Crystal	Space group	Case	Theory	V/N [Å³ per atom]	observed
Nb7Se2	#139	-	r2SCAN+D4	18.8	-
Mn5C2	#15	NSP calculation	r2SCAN	8.8	Mn5C2 (C2/c): volume = 9.66 Å³/atom (298 K, diffraction)
CuAsP	P21/c	-	r2SCAN	17.6	-
La3NbSb5	#193	-	r2SCAN+rVV10	27.6	-
Ba2ZrTiS6	#87	-	r2SCAN+rVV10	23.4	-
CaThB2N2	#38	-	r2SCAN	12.9	-
Rb2TiMo3O12	#155	-	r2SCAN	15.1	-
PbBiInS3	#156	-	r2SCAN+rVV10	25.9	-